DFT results

PET-MAD-S 1.6 (machine-learned potential) gives Zr6GeSb2 (space group P-62c) a VRH shear modulus G of 45.88 GPa, a VRH Young's modulus of 121.6 GPa, a maximum phonon frequency at Γ (simulation cell) of 270.1 cm⁻¹, a Poisson's ratio (Voigt–Reuss–Hill average) of 0.325, a polycrystalline P-wave velocity of 4.950 km/s and an aggregate shear-wave velocity VS of 2.521 km/s. DFT (r2SCAN) gives In₄ZnP₄Se (space group R3m) (on the lattice of ZnIn4P4S) a mean NN distance of 2.478 Å and a mean distance between the selenium site and the 4 closest atoms of 2.547 Å. DFT (LDA) gives orthorhombic silicon disulfide (+2% uniaxial strain along [001]) a calculated minimum direct band gap of 3.119 eV. r²SCAN+D3(BJ) predicts that SnMo₂S₆ (space group P3m1) has an E_f of -0.69 eV/atom. hybrid DFT (HSE06) predicts that ordered Mg₀.₅Cd₀.₅Cl (space group P6₃/mmc) has a calculated energy band gap of 0.15 eV. r²SCAN+D3(BJ)-ATM predicts that Y3ScO6 (space group R3) (+1.6% uniaxial strain along [0001]) has an energy relative to the unstrained structure of 1.593 meV atom⁻¹ and a σ_uniaxial (tensile > 0) of 2.351 GPa. hybrid DFT (HSE06) predicts that gallium selenide (space group F-43m) (remark: doubtful: it includes the strain energy of another functional's geometry) has an energy difference ΔE with respect to the I4/mmm phase of 236.7 meV atom⁻¹. PBE0 predicts that AlYO₂S (space group P4mm) (-2.4% biaxial strain in the (001) plane) has an energy at which optical absorption first reaches 10 per micrometre of 6.195 eV, a R(589 nm) of 11.57 %, a real refractive index (589 nm) of 2.031, an extinction coefficient κ (λ = 589 nm) of 0.000, a real refractive index (193 nm) of 2.749 and an extinction coefficient κ (λ = 193 nm) of 0.385. DFT-PBEsol predicts that CuInTe2 (space group I-42d) (-2% biaxial strain in the (001) plane) (remark: doubtful: the gap is so narrow that the bands may be crossed or inverted) has a calculated energy band gap of 0.03 eV. In experiments on unstrained CuInTe2 (chalcopyrite, I-42d), the band gap is 0.95 eV (298 K). MS0 gives ordered LaAs₂O₄Br₀.₅Cl₀.₅ (space group I4/mmm) a reciprocal of the direction-averaged inverse hole effective mass of 0.980 m₀. DFT (LDA) predicts that NiSi₂P₃ (space group Cm) (Cm order) has an average DOS within approximately ±0.4 eV of the Fermi level of 0.317 states/eV per atom. DFT-PBEsol predicts that LiBi4Nb3O14 (space group C2/c) (+4.5% shear strain between [001] and [010]) has an average electron effective mass of 1.28 m₀. DFT (r2SCAN) predicts that InBi2 (space group P6/mmm) (+1.6% uniaxial strain along [1-100]) has an average DOS within approximately ±0.2 eV of the Fermi level of 0.486 states/eV per atom and a mean magnitude of the group velocity on the Fermi surface of 10.63 10⁵ m/s. HSE06+D3 predicts that C₇H₆ClNO₂ (space group P-1) has a length of lattice vector a of 3.820 Å, a cell length b of 5.644 Å, a c-axis lattice parameter of 17.29 Å, a density of 1.580 g/cc, a mean NN distance of 1.197 Å and a distance from hydrogen to the closest atom in its first coordination shell of 1.080 Å. In the lab, it shows a = 3.872, b = 5.807, c = 17.372 Å (single crystal, 293 K, single-crystal X-ray diffraction, on the paper's own axes). non-SCC DFTB (tight binding) predicts that silica (space group P2₁2₁2₁) has a volume per atom of 13.5 Å^3/atom. As measured, SiO2 (P3221) has a volume of 12.55 Å³/atom (diffraction). DFT-PBEsol predicts that V₅BaO₈ (space group P4/m) has a lowest zone-centre optic mode frequency (negative when imaginary) of 128.4 cm⁻¹. DFT (LDA) predicts that ordered Mg₀.₅Zn₀.₅Se₀.₈₇₅Te₀.₁₂₅ (space group P3m1) has a reciprocal of the direction-averaged inverse hole effective mass of 0.407 m₀. DFT (r2SCAN) gives ordered Sr₃Al₀.₅In₀.₅O (space group Fm-3m) (+1.5% biaxial strain in the (001) plane) a volume per atom of 28.3 Å^3/atom. DFT (r2SCAN) predicts that HfZr3Mo2Si4 (space group Amm2) has a longest center-to-vertex distance in the Si coordination polyhedron of 2.795 Å. DFT (r2SCAN) gives Ag2GeS3 (space group Cmc21) (+2.4% biaxial strain in the (100) plane) an average electron effective mass of 0.17 m₀. BEEF-vdW gives NpSi₃ (space group P4/mmm) a net spin moment of 0.00 Bohr magnetons per atom. hybrid DFT (HSE06) predicts that MgSr₂BaP₂O (space group I4mm) has a calculated minimum direct band gap of 2.165 eV and a reciprocal of the direction-averaged inverse hole effective mass of 0.464 m₀. DFT (LDA) predicts that Nb4Li3 (space group P6/mmm) has a volume per atom of 15.4 Å^3/atom. MACE-MPA-0 (machine-learned potential) predicts that Ga₂Sc₃In₂N₇ (space group I4mm) has a volume per atom of 11.6 Å^3/atom. DFT-PBEsol gives HgInAs (space group C2/m) (+2.4% uniaxial strain along [001]) a longest center-to-vertex distance in the As coordination polyhedron of 3.289 Å and a mean transverse strain ε_trans of -0.858 %. DFT (r2SCAN) predicts that Al₅PtCo₄ (space group P4/mmm) (-0.8% biaxial strain in the (001) plane) has an average DOS within approximately ±0.2 eV of the Fermi level of 0.277 states/eV per atom, an energy relative to the unstrained structure of 1.532 meV atom⁻¹ and an avg. in-plane stress (+ = tension) of -2.618 GPa. MS2 predicts that ZnAl4As4S (space group R3m) has an average electron effective mass of 0.35 m₀. DFT-PBEsol predicts that ZnMg₂Se₂Te (space group I-4m2) has an E_f of -0.86 eV/atom. DFT-PBEsol gives W2Mo2NbCrC6 (space group Cm) (-3.6% biaxial strain in the (001) plane) a volume per atom of 9.6 Å^3/atom. PET-OMat-S (machine-learned potential) predicts that In₄Rh₂YLa (space group C2/m) (at 1.5 GPa) has a volume per atom of 22.5 Å^3/atom. MACE-MPA-0 (machine-learned potential) predicts that In₂ScYN₄ (space group R3m) has a bulk modulus B of 157 GPa. rSCAN predicts that Ca2Ga2O5 (space group Ima2) (remark: doubtful) has a reciprocal of the direction-averaged inverse hole effective mass of 1.037 m₀.